Calculated properties

formula; space group; system; functional; remark; result; measured
SnPb8Si3; P3m1, trigonal; -; mBEEF; doubtful: it includes the strain energy of another functional's geometry; E_form 0.4 eV per atom; -
ZrSnTe4; Imm2, orthorhombic; -; DFT (LDA); -; density of states N(E) averaged over approximately EF ± 0.2 eV 0.335 states/eV per atom; -
C3H6Te; P21/c; -; r2SCAN+D3(BJ); -; average volume per atom 11 Å³/atom; -
Fr2NiF6; Fm-3m, cubic; ε_biax = -0.75% in the (001) plane; BEEF-vdW; -; calculated band gap Eg 1.9 eV; -
KTe; Pbam, orthorhombic; -; MS0; -; average volume per atom 37 Å³/atom; KTe (P63/mmc): volume = 42.70 Å³/atom (diffraction)
Li3N; P6/mmm, hexagonal; ε_biax = +2% in the (0001) plane; PET-OMAD-S (machine-learned potential); -; "energy relative to the unstrained structure 3.858 meV per atom; average in-plane stress (tensile positive) 2.817 GPa"; -
MnFe2MgN; P4/mmm; -; DFT-PBEsol; -; "unit-cell edge length a 3.782 Å; c-axis lattice parameter 3.740 Å; ρ_calc 6.361 g/cm³; mean distance to the closest neighbouring atom 2.036 Å; distance from magnesium to the closest atom in its first coordination shell 2.660 Å; longest Mg–X distance (X = first-shell neighbor) 2.675 Å"; -
Pb2Cd3S4Se; R3m, rhombohedral; -; DFT-r2SCAN; -; E_form -0.6 eV per atom; -
CrAs2Se6; R3, rhombohedral; -; DFT-HSE06; -; maximum site-projected spin moment 3.030 μB; -
Rb4MoS4; P-43m; -; HSE06@PBE; -; calculated band gap Eg 1.4 eV; -
HfO; P-62m, hexagonal; uniaxial strain ε = -1% along [11-20]; MACE-MPA-0 (machine-learned potential); -; "energy relative to the unstrained structure 0.365 meV per atom; σ (uniaxial, tension positive) -0.901 GPa"; -
FePd2Ag; P4/mmm, tetragonal; -; DFT (LDA); -; orbital moment of the most magnetic element 0.083 μB; -
Ga3AlBP5; R3m, rhombohedral; -; DFT-r2SCAN; -; average volume per atom 19 Å³/atom; -
Ti2InN; P6_3/mmc, hexagonal; ε_biax = -1.5% in the (0001) plane; MS-PBEl; -; average volume per atom 14 Å³/atom; -
Hf3Ta5N8; Amm2, orthorhombic; -; TM; -; E_form -1.4 eV per atom; -
GdMnSi; P4/nmm; +1% biaxial strain in the (100) plane; TM; doubtful; "density of states N(E) averaged over approximately EF ± 0.2 eV 0.792 states/eV per atom; near-EF spin polarization 36.90 %; maximum site-projected spin moment 6.903 μB"; -
cubic double perovskite Sr2AlTaO6; -; -; DD-r2SCANH; -; "calculated Eg^dir 6.121 eV; median optical transition energy 12.27 eV"; -
SnSi7; I-42m; on the lattice of GeSi7; CHGNet 0.3.0 (machine-learned potential); -; frequency of the lowest Γ-point optical mode (negative values denote imaginary frequencies) 78.94 cm⁻¹; -
C4H5I3O3; P-1; at 6 GPa; r2SCAN+D3(BJ); -; electron effective mass 0.73 mₑ; -
Fe2Pt2PdNi2; C2/m, monoclinic; +1% [001] uniaxial strain, lateral dimensions fixed; DFT-PBEsol; -; "mean distance to the closest neighbouring atom 2.560 Å; distance from palladium to the closest atom in its first coordination shell 2.604 Å; longest Pd–X distance (X = first-shell neighbor) 2.686 Å"; -
fcc Ar; -; pressurized to 2 GPa; TASK; -; hole effective mass (harmonic mean over directions) 2.387 mₑ; -
alpha-Ga2O3; R-3c, rhombohedral; +6.75% shear, axes [11-20] and [1-100]; DFT-r2SCAN; -; "mean distance to the closest neighbouring atom 1.911 Å; distance from gallium to the closest atom in its first coordination shell 1.899 Å; longest Ga–X distance (X = first-shell neighbor) 2.134 Å"; -
MnP-type NiSi; Pnma, orthorhombic; +2.25% shear, axes [001] and [010]; DFT (LDA); -; density of states N(E) averaged over approximately EF ± 0.2 eV 0.281 states/eV per atom; -
SrMoS4; I4_1/amd, tetragonal; ε_biax = +4.5% in the (001) plane; DFT-HSE06; -; calculated band gap Eg 2.0 eV; -